Computed values

Compound & Space group & Method & Cell volume per atom [Å³ per atom] & experiment \\
\hline
WMoSi$_{4}$ & Cmmm, orthorhombic & PET-OMAD-S (machine-learned potential) & 13.3 & - \\
InBiSe$_{3}$ & P2$_{1}$/m, monoclinic & PBE+D3 & 27.5 & - \\
A15 PtNb$_{3}$ & Pm$\bar{3}$n, cubic & r2SCAN+rVV10 & 17.4 & volume = 17.16 Å³/atom (diffraction) \\
NiPdGe$_{2}$ & Pmc2$_{1}$, orthorhombic & PBEsol & 14.5 & - \\
LaNi2Ge2 & I4/mmm & MACE-MPA-0 (machine-learned potential) & 17.5 & - \\
Sn5SiGe6 & P31m & GFN1-xTB (tight binding) & 27.2 & - \\
B2 MgAu & - & PET-OMat-S (machine-learned potential) & 18.0 & volume = 17.48 Å³/atom (diffraction) \\
HfTi2N3 & I4/mmm & PET-MAD-S 1.6 (machine-learned potential) & 10.4 & - \\
Y$_{3}$LiS$_{3}$TeSe & P$\bar{6}$, hexagonal & SCAN & 36.4 & - \\
Li2Nb2N3F3 & C2 & PBE & 12.2 & - \\
ZnSnMg$_{2}$O$_{4}$ & P4/mmm, tetragonal & PBEsol & 11.6 & - \\
zinc-blende CdSe & F-43m & bond-order (force field) & 27.6 & CdSe (P63mc): volume = 28.05 Å³/atom (diffraction) \\
Cd$_{2}$RbCsF$_{6}$ & Fm$\bar{3}$m, cubic & revPBE+D3 & 19.1 & - \\
AlN & P-6m2 & r2SCAN+rVV10 & 11.8 & AlN (P63mc): volume = 10.43 Å³/atom (diffraction) \\
AuCu3-type Sn$_{3}$Y & Pm$\bar{3}$m, cubic & PBEsol & 25.1 & - \\
AlMnCrSb & P2$_{1}$, monoclinic & PBE & 15.3 & - \\
HfSi$_{2}$N$_{4}$ & Pm, monoclinic & PET-OMat-S+D3(BJ) (machine-learned potential) & 12.2 & - \\
Ni2GeSi & P21/m & MACE-MPA-0 (machine-learned potential) & 12.9 & - \\
Li$_{12}$Cl$_{9}$IBr$_{2}$ & C2/m, monoclinic & LDA & 17.0 & - \\
V$_{2}$NbTaO$_{10}$ & Pm, monoclinic & PBE & 16.0 & - \\
Mo$_{2}$SSe$_{3}$ & Pmn2$_{1}$, orthorhombic & PBE+D3(BJ) & 19.1 & - \\
SnTa$_{6}$Si & Pm$\bar{3}$, cubic & PET-OMAD-S (machine-learned potential) & 17.2 & - \\
Pt3S2Se4 & C2/m & PBEsol & 19.1 & - \\
Pb3SnI8 & P2/m & PET-MAD-S 1.6+D3(BJ) (machine-learned potential) & 42.2 & - \\
Li$_{2}$SiO$_{3}$ & Cmc2$_{1}$, orthorhombic & PBEsol & 9.8 & volume = 9.84 Å³/atom (diffraction) \\
ZnHgTe$_{2}$ & P3m1, trigonal & PET-MAD-S 1.6 (machine-learned potential) & 31.9 & - \\
zinc-blende GaP & F-43m & SCAN & 20.3 & volume = 20.24 Å³/atom (diffraction) \\
MoSe$_{3}$ & P4/ncc, tetragonal & PBE+D3(BJ) & 27.1 & - \\
Sn$_{3}$SiC$_{4}$ & P$\bar{4}$3m, cubic & LDA & 14.1 & - \\
Al$_{2}$GaInO$_{6}$ & R3, rhombohedral & SevenNet-l3i5 (machine-learned potential) & 10.0 & - \\
Rb2KAsCl5F & No. 107 & PBEsol & 28.8 & - \\
InSn$_{2}$SbSe$_{5}$ & Cm, monoclinic & PBEsol & 26.9 & - \\